Task: estimate the PET-OMat-S (machine-learned potential) result for Hf3VO8 (Pmmm, orthorhombic).
Answer: mean atomic volume 10.5 Å3/atom

Q: What does r²SCAN give for In3Al2P4Sb (Cm, monoclinic)?
A: The mean atomic volume is 25.2 Å3/atom.

Q: What does PBE give for SrPbTi2O6 (P4/mmm) (at 3 GPa)?
A: The mean atomic volume is 12.1 Å3/atom.

When HfSiO4 (I41/amd) is measured, the volume is 10.73 Å³/atom (diffraction).
Q: What does SevenNet-l3i5+D3(BJ) (machine-learned potential) give for HfSiO4 (P2)?
A: The mean atomic volume is 15.3 Å3/atom.

Q: What does PBE give for Co8Ge5Si3 (R3, rhombohedral)?
A: The mean atomic volume is 11.9 Å3/atom.

Task: estimate the SevenNet-l3i5 (machine-learned potential) result for InAsS2 (P-6m2, hexagonal).
Answer: mean atomic volume 23.9 Å3/atom

In the lab, MoO2 (P21/c) shows a volume of 10.83 Å³/atom (diffraction).
Task: estimate the rev-vdW-DF2 result for MoO2 (Fd-3m, cubic).
Answer: mean atomic volume 11.4 Å3/atom

Q: What does PET-MAD-S 1.6+D3(BJ) (machine-learned potential) give for In3GaSe3S (P3m1, trigonal) (+3% equibiaxial strain in (0001))?
A: The mean atomic volume is 28.4 Å3/atom.

Task: estimate the LDA result for GaAlAsBi (R3m, rhombohedral) (-0.5% equibiaxial strain in (11-20)).
Answer: mean atomic volume 26.2 Å3/atom

Q: What does r²SCAN give for PtHgIn (P3m1, trigonal) (P3m1 atomic arrangement with 67% mixed pairs)?
A: The mean atomic volume is 22.2 Å3/atom.

When unstrained KAlSiO4 (P63) is measured, the volume is 14.32 Å³/atom (diffraction).
Task: estimate the PBEsol result for kalsilite (KAlSiO4) (P63, hexagonal) (-2% equibiaxial strain in (11-20)).
Answer: mean atomic volume 14.1 Å3/atom

Task: estimate the PET-OMat-S (machine-learned potential) result for Hf7ZrC8 (C2/m, monoclinic) (at a pressure of 10 GPa).
Answer: mean atomic volume 12.1 Å3/atom

Task: estimate the LDA result for ScInAlN3 (Imm2, orthorhombic).
Answer: mean atomic volume 10.5 Å3/atom

When unstrained LaB6 (Pm-3m) is measured, the volume is 10.26 Å³/atom (diffraction).
Q: What does PBEsol+D3(BJ) give for LaB6 (Pm-3m) (+1.5% uniaxial strain along [001])?
A: The mean atomic volume is 10.0 Å3/atom.

Task: estimate the PBEsol result for GeSb2S2Te2 (I-4m2).
Answer: mean atomic volume 25.7 Å3/atom

Measurements on C (R-3m) find a volume of 8.74 Å³/atom (diffraction).
Q: What does GFN1-xTB (tight binding) give for rhombohedral graphite (C) (initial space group R-3m, form 1)?
A: The mean atomic volume is 8.6 Å3/atom.

Q: What does PBE give for Ta5NbN3 (Cm) (+1% biaxial strain in the (001) plane)?
A: The mean atomic volume is 13.6 Å3/atom.

Task: estimate the PET-OMAD-S+D3(BJ) (machine-learned potential) result for Cd3HgTe4 (P3m1, trigonal) (+1% equibiaxial strain in (0001)).
Answer: mean atomic volume 33.4 Å3/atom

Experimentally, unstrained CuC2N2S2 (P-1) has a volume of 17.25 Å³/atom (300 K, diffraction).
Task: estimate the PBE+D3(BJ) result for CuC2N2S2 (P-1, triclinic) (+2% equibiaxial strain in (010)).
Answer: mean atomic volume 17.3 Å3/atom

Q: What does GFN1-xTB (tight binding) give for Ge3Si5 (Amm2, orthorhombic) (-1.6% uniaxial strain parallel to [010])?
A: The mean atomic volume is 22.7 Å3/atom.

Task: estimate the SevenNet-l3i5 (machine-learned potential) result for Si7Ge (P-43m).
Answer: mean atomic volume 20.8 Å3/atom

When Si (Fd-3m) is measured, the volume is 20.02 Å³/atom (diffraction).
Task: estimate the PBE result for Si (I4/mmm, tetragonal) (initial space group: Immm).
Answer: mean atomic volume 14.6 Å3/atom

Task: estimate the PBE result for Ba3AsBi (P63/mmc, hexagonal).
Answer: mean atomic volume 44.3 Å3/atom

Q: What does PET-MAD-S 1.6+D3(BJ) (machine-learned potential) give for HfS2 (Fd-3m) (-1% biaxial strain in the (111) plane)?
A: The mean atomic volume is 22.3 Å3/atom.